[DFT-PBE] Ga4P2AsSb (R3m), neutral Ga monovacancy (next to 3 P and 1 Sb), 32-atom supercell (remark: doubtful: the moment doesn't fit the electron count, so bands are partly filled on this k-mesh): net spin moment of the cell = 0.692 μB, largest spin moment on one atom = 0.067 μB
[PET-OMat-S (machine-learned potential)] Fe5Mn (P2/m), (100) surface, film 7.2 angstroms in thickness: surface energy = 2.77 J/m2
[PBE+D3(BJ)] Sn3VS8 (P-3m1), two-dimensional structure, 2-layer stack (remark: doubtful: the cells may differ in a second way, such as a distortion that only some of them made, so their differences needn't come from the stated change): work function = 6.05 eV
[PET-MAD-S 1.6 (machine-learned potential)] Sn4Au4La3 (Immm): volume = 25.2 Å³/atom
[DFT-PBE] SiAl7 (P4/mmm), neutral Al monovacancy (site 1 of 3), Si-rich limit, 32-atom supercell (remark: doubtful: it includes the strain energy of another functional's geometry): defect formation energy = 0.84 eV
[DFT-r2SCAN] Al2Ga4P3As3 (P1), neutral P-on-Ga antisite (site 2 of 4), 36-atom cell, from the pure elements: defect formation energy = 3.03 eV
[optB88-vdW] W3Mo5 (Pmmm), Nb substituting for W (next to 6 Mo and 2 W), 8.33% Nb: density of states within about 0.4 eV of the Fermi level = 0.576 states/eV per atom
[DFT-r2SCAN] LaZnKH6 (P3m1), neutral H monovacancy (site 2 of 2), relative to the pure elements, supercell of 54 atoms: defect formation energy = 1.18 eV
[DFT-PBEsol] InGa2Y3N6 (Cm): energy of formation = -0.90 eV/atom
[DFT-PBEsol] 3R-MoS2 (R3m), sheet, 1 layer: electron affinity = 4.20 eV; vs experiment: MoS2 (P63/mmc): electron affinity = 4 eV
[DFT-PBE] aluminum monophosphide (AlP) (R-3m), (0001) surface, film 19.7 angstroms in thickness: mean distance to the nearest neighbour = 2.342 Å, distance between the film's outermost nuclei = 17.24 Å, shortest distance between two atoms = 2.249 Å
[PBE0@PBE] CuPt-ordered InAlP2 (R3m), (11-20) surface, 6.0 Å film: calculated band gap = 1.88 eV; vs experiment: Al0.5In0.5P (alloy, F-43m): smallest direct gap = 2.61 eV (film, 6e+17 carriers per cm³, p-type cladding layer in laser structure, photoreflectance)
[r2SCAN+D3(BJ)-ATM] antimony(III) selenide (Sb2Se3) (Pnma), two-dimensional structure, 1-layer: electron affinity = 4.28 eV; vs experiment: Sb2Se3 (Pnma): electron affinity = 4.15 eV
[PW91] fcc iridium: density of states within about 0.4 eV of the Fermi level = 1.006 states/eV per atom
[rev-vdW-DF2] TaMoS2Se2 (Pm), sheet, 2 layers: work function = 5.91 eV
[MACE-MPA-0 (machine-learned potential)] ZnHg3Cd2Te6 (Cm): bulk modulus = 35 GPa
[DFT-PBEsol] ordered ZrAs1.5P0.5 (Pm), Hf incorporated on the Zr sublattice (site 4 of 4), doped with 25% hafnium: density of states within about 0.4 eV of the Fermi level = 0.185 states/eV per atom
[HSE06@PBE] Zn2MgS2Se (I-4m2), (100) surface, film 6.0 angstroms in thickness: ionization energy = 6.49 eV
[DFT-PBEsol] HfZrS4 (P2/m), sheet, 1 layer (remark: doubtful: it includes the strain energy of another functional's geometry): energy of formation = -1.59 eV/atom
[r2SCAN+rVV10] B20 PtAl (P213), (001) surface, 4.9 Å film (remark: doubtful: it includes the strain energy of another functional's geometry): surface energy = 1.77 J/m2
[DFT-r2SCAN] CuSrBaO3 (Pmmn), (100) surface, film 7.4 angstroms in thickness (remark: doubtful): net moment = 0.04 μB/atom
[DFT (LDA)] Ta2S5 (C2/m), sheet, 2 layers: ionization energy = 6.07 eV
[PET-MAD-S 1.6 (machine-learned potential)] WTi7C4 (R3m), B incorporated on the C sublattice (next to 6 Ti), 1-in-8 replacement: substitution energy = 1.63 eV
[DFT-r2SCAN] SnHfGe2O8 (Cmm2), neutral interstitial H, 24-atom supercell: largest shift of a host atom = 0.307 Å
[PBE+D3(BJ)] MoSeTe (P-3m1), sheet, 2 layers: electron affinity = 3.51 eV
[DFT-PBE] zinc monoxide (ZnO) (P42/mnm), neutral interstitial H, Zn-rich limit, 32-atom supercell: defect formation energy = 0.79 eV
[DFT-PBEsol] RbAg2I3 (Cmcm): density = 5.079 g/cm³, mean distance to the nearest neighbour = 2.965 Å, lattice constant a = 11.03 Å, lattice constant b = 14.07 Å, lattice constant c = 5.744 Å, mean distance from Rb to its 8 nearest neighbours = 3.801 Å
[DFT-HSE06] Si3Ge (Fmm2): calculated band gap = 0.68 eV
[DFT (LDA)] PdRbCsCl6 (F-43m), neutral Cl monovacancy, 36-atom supercell: largest spin moment on one atom = 0.455 μB
[DFT-PBE] M'-YTaO4 (P2/c), (010) surface, 5.4 Å film: electron affinity = 2.78 eV
[HSE06@PBE] ordered Ga1.5Al0.5O3 (Cm), neutral Al-on-Ga antisite defect (site 1 of 3), 30-atom supercell: calculated widest gap near the Fermi level = 4.238 eV, calculated gap between filled and empty levels = 4.238 eV; vs experiment: Ga1.5Al0.5O3 (alloy, monoclinic beta, C2/m): band gap = 5.15 eV (film, XPS energy loss onset)
[WC] SnPb2S3 (P-3m1), Bi incorporated on the Pb sublattice, 1-in-8 replacement (remark: doubtful: it includes the strain energy of another functional's geometry): substitution energy = 0.80 eV